GGA-PBE gives alpha-tin (space group Fd-3m) a volume of 36.8 Å³ per atom. In the lab, it shows a volume of 34.19 Å³/atom (diffraction).
GGA-PBEsol gives the cobalt nickel silicide Co3NiSi8 (space group Cmmm) (uniaxial strain ε = +1% along [010]) a volume of 12.6 Å³ per atom.
RPBE gives L12 Fe3Ge a volume of 12.5 Å³ per atom. Experiment gives Fe3Ge (P63/mmc) a volume of 12.21 Å³/atom (diffraction).
GGA-PBEsol gives kesterite CZTSe (space group I-4) (+0.75% isotropic strain within the (001) plane) a volume of 22.8 Å³ per atom. Experiment gives unstrained Cu2ZnSnSe4 (I-42m) a volume of 22.93 Å³/atom (diffraction).
GGA-PBEsol predicts that Ce3TaO6Cl3 (space group P6_3/m) (+1.6% isotropic strain within the (0001) plane) has a volume of 15.3 Å³ per atom. Measurements on unstrained Ce3TaO6Cl3 (P63/m) find a volume of 15.49 Å³/atom (diffraction).
PET-OMAD-S (machine-learned potential) predicts that TiTaAl6 (space group Cmmm) (+3% biaxial strain in the (010) plane) has a volume of 16.3 Å³ per atom.
PET-MAD-S 1.6+D3(BJ) (machine-learned potential) gives In3GaTeSe3 (space group Cm) (+1% uniaxial strain along [001]) a volume of 29.8 Å³ per atom.
SevenNet-0 (machine-learned potential) gives rock-salt KBr (space group Fm-3m) a volume of 38.4 Å³ per atom. As measured, it has a volume of 35.94 Å³/atom (diffraction).
GGA-PBEsol predicts that Pb4C3Ge (space group P-4m2) has a volume of 21.5 Å³ per atom.
rigid-ion Morse (force field) gives the barium strontium titanium oxide Ba2SrTi3O9 (space group Pmm2) (uniaxial strain ε = +1% along [100]) (remark: doubtful) a volume of 12.6 Å³ per atom.
LDA gives hydrophilite (calcium chloride) a volume of 25.4 Å³ per atom. In experiments on it, the volume is 28.09 Å³/atom (diffraction).
optB88-vdW predicts that γ-GaSe (space group R3m) has a volume of 26.2 Å³ per atom. Experiment gives GaSe (P63/mmc) a volume of 24.24 Å³/atom (diffraction).
GFN1-xTB (tight binding) gives ordered In0.5Al0.5P (space group P-4m2) a volume of 23.8 Å³ per atom.
GGA-PBE gives lanthanum lutetium oxide (LaLuO3) (space group R-3c) a volume of 14.8 Å³ per atom.
GGA-PBEsol predicts that ordered MgCuS1.5Se0.5 (space group P3m1) has a volume of 20.4 Å³ per atom.
r2SCAN+rVV10 predicts that the niobium rhenium sulfide NbReS4 (space group P-6m2) has a volume of 18.6 Å³ per atom.
GGA-PBE gives Sc2AlGa3N6 (space group Cm) (at 6 GPa) a volume of 9.9 Å³ per atom.
GFN1-xTB (tight binding) predicts that cubic dititanium carbide (+3% isotropic strain within the (001) plane) has a volume of 13.0 Å³ per atom.
GGA-PBEsol gives zinc-blende ZnSe (space group F-43m) a volume of 22.3 Å³ per atom. Experimentally, it has a volume of 22.55 Å³/atom (diffraction).
revPBE gives sodium bismuth sulfide (NaBiS2) (space group R-3m) a volume of 25.6 Å³ per atom.
PET-OMat-S (machine-learned potential) predicts that the lanthanum titanium iron oxide La2TiFeO6 (space group P4/mmm) has a volume of 12.2 Å³ per atom.
MEAM (force field) predicts that Fe2Ni5 (space group C2/m) has a volume of 11.3 Å³ per atom.
GGA-PBEsol predicts that WC-type NbN (space group P-6m2) (-1.5% biaxial strain in the (0001) plane) has a volume of 10.3 Å³ per atom. Measurements on unstrained NbN (P-6m2) find a volume of 10.44 Å³/atom (diffraction).
MACE-MPA-0 (machine-learned potential) gives intermetallic Lu2AgGa (space group P4/mmm) (at 6 gigapascals) a volume of 20.4 Å³ per atom.